First-principles data

compound	symmetry	case	method	remark	result	expt.
InGa$_4$AlP$_6$	P3m1, no. 156	-	SevenNet-l3i5 (machine-learned potential)	-	G$_H$ 36.73 GPa; Hill Young's modulus E$_H$ 93.52 GPa; elastic stiffness c11 118.6 GPa; elastic stiffness c12 43.62 GPa; elastic stiffness c13 37.19 GPa; elastic stiffness c33 147.0 GPa	-
gray elemental selenium	-	-	optB88-vdW	doubtful: it relaxed to a cell whose proportions differ from the given one's by over 8%	G$_H$ 14.93 GPa; Hill Young's modulus E$_H$ 37.19 GPa; elastic stiffness c11 30.15 GPa; elastic stiffness c12 9.78 GPa; elastic stiffness c13 23.39 GPa	shear modulus = 9 GPa, Young's modulus = 24 GPa, C11 = 18.6 GPa (trigonal, single crystal, 298 K), C12 = 7.1 GPa (hexagonal, single crystal, 300 K), C13 = 20.2 GPa (single crystal)
Mn$_3$ZnTe$_4$	P$\bar{4}$3m, no. 215	-	PET-OMat-S (machine-learned potential)	-	G$_H$ 13.55 GPa; Hill Young's modulus E$_H$ 36.57 GPa; elastic stiffness c11 51.58 GPa; elastic stiffness c12 34.97 GPa; elastic stiffness c44 18.81 GPa; isotropic Poisson ratio (VRH) 0.349	-
Ga$_3$As$_2$Sb	P3m1, no. 156	-	PBEsol	-	G$_H$ 35.54 GPa; Hill Young's modulus E$_H$ 89.35 GPa; elastic stiffness c11 111.9 GPa; elastic stiffness c12 39.50 GPa; elastic stiffness c13 30.61 GPa; elastic stiffness c33 126.3 GPa	-
α-titanium	-	-	GFN1-xTB (tight binding)	-	G$_H$ 55.89 GPa; Hill Young's modulus E$_H$ 149.4 GPa; elastic stiffness c11 242.5 GPa; elastic stiffness c12 119.0 GPa; elastic stiffness c13 106.1 GPa; elastic stiffness c33 227.7 GPa	shear modulus = 45 GPa (polycrystal, 298 K, commercial purity, grade 1, typical, torsion), Young's modulus = 110 GPa (annealed), C11 = 162 GPa (hexagonal, single crystal, 298 K), C12 = 92 GPa (hcp alpha, single crystal, ultrasonic), C13 = 69 GPa (hcp), C33 = 181 GPa (α (hcp), single crystal, 298 K)
NaLiBi$_2$O$_6$	R3, no. 146	-	MACE-MPA-0 (machine-learned potential)	-	G$_H$ 49.55 GPa; Hill Young's modulus E$_H$ 125.0 GPa; elastic stiffness c11 149.1 GPa; elastic stiffness c12 53.03 GPa; elastic stiffness c13 58.70 GPa; elastic stiffness c33 146.2 GPa	-
Ti2NbVSi4	Pmmm	-	PET-OMAD-S (machine-learned potential)	-	G$_H$ 50.18 GPa; Hill Young's modulus E$_H$ 135.5 GPa; isotropic Poisson ratio (VRH) 0.350; longitudinal sound velocity v$_l$ (polycrystalline) 6.498 km s⁻¹; transverse sound velocity v$_t$ of the polycrystalline aggregate 3.120 km s⁻¹; Debye temperature from elastic wave velocities 431.6 K	-
Sn$_5$Ge$_3$	P$\bar{4}$3m, no. 215	-	GFN1-xTB (tight binding)	-	G$_H$ 20.99 GPa; Hill Young's modulus E$_H$ 56.70 GPa; elastic stiffness c11 82.91 GPa; elastic stiffness c12 53.48 GPa; elastic stiffness c44 26.63 GPa; isotropic Poisson ratio (VRH) 0.351	-
wurtzite InAs	P63mc	-	LDA	doubtful	G$_H$ 25.54 GPa; Hill Young's modulus E$_H$ 67.10 GPa; elastic stiffness c11 95.84 GPa; elastic stiffness c12 49.10 GPa; elastic stiffness c13 33.38 GPa; elastic stiffness c33 116.8 GPa	InAs (F-43m): Young's modulus = 74 GPa; InAs (zincblende, F-43m): shear modulus = 31.4 GPa (isotropic polycrystal average)
Cd$_2$ZnS$_3$	P3m1, no. 156	same cell size and shape as Cd$_2$ZnSe$_3$	Stillinger-Weber (force field)	-	G$_H$ 35.77 GPa; Hill Young's modulus E$_H$ 86.24 GPa; elastic stiffness c11 103.1 GPa; elastic stiffness c12 26.22 GPa; elastic stiffness c13 20.36 GPa; elastic stiffness c33 99.63 GPa	-
Al$_2$PAs	R3m, no. 160	-	SevenNet-0+D3(BJ) (machine-learned potential)	-	G$_H$ 32.55 GPa; Hill Young's modulus E$_H$ 86.86 GPa; elastic stiffness c11 134.6 GPa; elastic stiffness c12 64.06 GPa; elastic stiffness c13 59.11 GPa; elastic stiffness c33 152.5 GPa	-
Fe$_3$CoNi	Fmm2, no. 42	-	MEAM (force field)	-	G$_H$ 67.14 GPa; Hill Young's modulus E$_H$ 180.0 GPa	-
rock-salt niobium mononitride	-	same cell size and shape as HfN	PET-MAD-S 1.6 (machine-learned potential)	-	G$_H$ 56.50 GPa; Hill Young's modulus E$_H$ 153.6 GPa; elastic stiffness c11 382.7 GPa; elastic stiffness c12 81.16 GPa; elastic stiffness c44 25.09 GPa; isotropic Poisson ratio (VRH) 0.359	unstrained NbN (Fm-3m): shear modulus = 165 GPa (Voigt average of elastic constants measured by neutron scattering), Young's modulus = 400 GPa (sound velocity), C11 = 608 GPa (295 K, neutron scattering), C12 = 134 GPa (295 K, neutron scattering), C44 = 117 GPa (295 K, neutron scattering), Poisson's ratio = 0.26 (sound velocity)
Li$_2$SnMoO$_6$	R3, no. 146	-	PET-OMAD-S (machine-learned potential)	-	G$_H$ 82.12 GPa; Hill Young's modulus E$_H$ 201.7 GPa; elastic stiffness c11 216.9 GPa; elastic stiffness c12 53.54 GPa; elastic stiffness c13 84.40 GPa; elastic stiffness c33 243.6 GPa	-
L12 Pt$_3$In	Pm$\bar{3}$m, no. 221	-	MACE-MPA-0 (machine-learned potential)	-	G$_H$ 59.25 GPa; Hill Young's modulus E$_H$ 160.9 GPa; elastic stiffness c11 243.3 GPa; elastic stiffness c12 161.6 GPa; elastic stiffness c44 75.98 GPa; isotropic Poisson ratio (VRH) 0.358	-
PbSi5N8	Pm	-	PET-OMAD-S (machine-learned potential)	-	G$_H$ 93.09 GPa; Hill Young's modulus E$_H$ 235.2 GPa; isotropic Poisson ratio (VRH) 0.263; longitudinal sound velocity v$_l$ (polycrystalline) 7.777 km s⁻¹; transverse sound velocity v$_t$ of the polycrystalline aggregate 4.410 km s⁻¹; Debye temperature from elastic wave velocities 648.8 K	-
Zn2BiNbN4	Pm	-	PET-OMAD-S (machine-learned potential)	-	G$_H$ 53.96 GPa; Hill Young's modulus E$_H$ 142.3 GPa; isotropic Poisson ratio (VRH) 0.319; longitudinal sound velocity v$_l$ (polycrystalline) 5.115 km s⁻¹; transverse sound velocity v$_t$ of the polycrystalline aggregate 2.637 km s⁻¹; Debye temperature from elastic wave velocities 373.2 K	-
Ti$_2$IrCu	P4/mmm, no. 123	-	MACE-MPA-0 (machine-learned potential)	-	G$_H$ 29.82 GPa; Hill Young's modulus E$_H$ 84.05 GPa; elastic stiffness c11 176.2 GPa; elastic stiffness c12 157.3 GPa; elastic stiffness c13 152.6 GPa; elastic stiffness c33 150.4 GPa	-
t-tellurium	-	-	SevenNet-l3i5 (machine-learned potential)	-	G$_H$ 6.19 GPa; Hill Young's modulus E$_H$ 17.17 GPa; elastic stiffness c11 29.16 GPa; elastic stiffness c12 18.83 GPa; elastic stiffness c13 25.58 GPa; elastic stiffness c33 44.30 GPa	shear modulus = 16 GPa (trigonal), Young's modulus = 41 GPa, C11 = 32.57 GPa (trigonal, single crystal, 298 K), C12 = 8.45 GPa (single crystal), C13 = 25.7 GPa (trigonal, single crystal, 298 K), C33 = 70.8 GPa (single crystal)
L12 TiPd$_3$	-	-	MACE-MPA-0 (machine-learned potential)	-	G$_H$ 96.34 GPa; Hill Young's modulus E$_H$ 247.9 GPa; elastic stiffness c11 296.1 GPa; elastic stiffness c12 142.5 GPa; elastic stiffness c44 112.1 GPa; isotropic Poisson ratio (VRH) 0.287	-
LuTiTeO$_6$	P312, no. 149	-	MACE-MPA-0 (machine-learned potential)	-	G$_H$ 64.72 GPa; Hill Young's modulus E$_H$ 169.6 GPa; elastic stiffness c11 250.4 GPa; elastic stiffness c12 119.7 GPa; elastic stiffness c13 113.6 GPa; elastic stiffness c33 172.1 GPa	-
SnGe$_7$Pb$_4$	Cm, no. 8	-	MACE-MPA-0 (machine-learned potential)	-	G$_H$ 13.29 GPa; Hill Young's modulus E$_H$ 35.57 GPa	-
wurtzite mercuric telluride	-	wurtzite-type initial configuration	PBEsol	-	G$_H$ 13.60 GPa; Hill Young's modulus E$_H$ 36.79 GPa; elastic stiffness c11 60.87 GPa; elastic stiffness c12 35.64 GPa; elastic stiffness c13 27.00 GPa; elastic stiffness c33 72.60 GPa	HgTe (F-43m): shear modulus = 14.7 GPa, Young's modulus = 39.4 GPa (290 K, Hill average from single-crystal stiffnesses)
In2AlP3	P3m1	-	PET-OMat-S (machine-learned potential)	-	G$_H$ 35.29 GPa; Hill Young's modulus E$_H$ 89.75 GPa; elastic stiffness c11 118.0 GPa; elastic stiffness c12 42.12 GPa; elastic stiffness c13 34.61 GPa; elastic stiffness c33 130.9 GPa	-
SnGeSi$_6$	R3m, no. 160	-	GFN1-xTB (tight binding)	-	G$_H$ 36.69 GPa; Hill Young's modulus E$_H$ 95.83 GPa; elastic stiffness c11 135.9 GPa; elastic stiffness c12 60.90 GPa; elastic stiffness c13 52.97 GPa; elastic stiffness c33 135.9 GPa	-
Hg$_2$AsI	P3m1, no. 156	-	PET-MAD-S 1.6 (machine-learned potential)	-	G$_H$ 7.52 GPa; Hill Young's modulus E$_H$ 20.65 GPa; elastic stiffness c11 55.00 GPa; elastic stiffness c12 31.91 GPa; elastic stiffness c13 8.81 GPa; elastic stiffness c33 43.45 GPa	-
Al2PSb	R3m	at 2 GPa	PET-OMat-S (machine-learned potential)	-	G$_H$ 31.71 GPa; Hill Young's modulus E$_H$ 82.42 GPa; elastic stiffness c11 113.5 GPa; elastic stiffness c12 43.83 GPa; elastic stiffness c13 43.44 GPa; elastic stiffness c33 129.6 GPa	-
SnZnTeSe	R3m, no. 160	-	SevenNet-0 (machine-learned potential)	-	G$_H$ 14.15 GPa; Hill Young's modulus E$_H$ 38.02 GPa; isotropic Poisson ratio (VRH) 0.343; longitudinal sound velocity v$_l$ (polycrystalline) 3.226 km s⁻¹; transverse sound velocity v$_t$ of the polycrystalline aggregate 1.576 km s⁻¹; Debye temperature from elastic wave velocities 172.6 K	-
willemite-II Si3N4	I-43d	-	PET-MAD-S 1.6 (machine-learned potential)	-	G$_H$ 154.5 GPa; Hill Young's modulus E$_H$ 386.5 GPa; elastic stiffness c11 380.0 GPa; elastic stiffness c12 197.9 GPa; elastic stiffness c44 220.2 GPa; isotropic Poisson ratio (VRH) 0.251	Si3N4 (P63/m): Young's modulus = 310 GPa (ceramic, hot-pressed, >95% Si3N4); Si3N4 (amorphous): Poisson's ratio = 0.27 (298 K); Si3N4 (phase not stated): shear modulus = 126 GPa
potassium hexachlorotellurate(IV)	Fm$\bar{3}$m, no. 225	-	MACE-MPA-0 (machine-learned potential)	-	G$_H$ 3.48 GPa; Hill Young's modulus E$_H$ 9.24 GPa; elastic stiffness c11 11.70 GPa; elastic stiffness c12 7.53 GPa; elastic stiffness c44 4.91 GPa; isotropic Poisson ratio (VRH) 0.327	-
Pd$_2$Au$_2$In$_3$Sn	Amm2, no. 38	-	MACE-MPA-0 (machine-learned potential)	-	G$_H$ 17.15 GPa; Hill Young's modulus E$_H$ 47.59 GPa; isotropic Poisson ratio (VRH) 0.387; longitudinal sound velocity v$_l$ (polycrystalline) 2.934 km s⁻¹; transverse sound velocity v$_t$ of the polycrystalline aggregate 1.258 km s⁻¹; Debye temperature from elastic wave velocities 154.7 K	-
Hg$_4$TeSe$_2$S	P$\bar{4}$2m, no. 111	same cell size and shape as Cd$_4$TeSe$_2$S	Stillinger-Weber (force field)	-	G$_H$ 18.43 GPa; Hill Young's modulus E$_H$ 49.62 GPa; elastic stiffness c11 72.05 GPa; elastic stiffness c12 44.53 GPa; elastic stiffness c13 44.57 GPa; elastic stiffness c33 72.18 GPa	-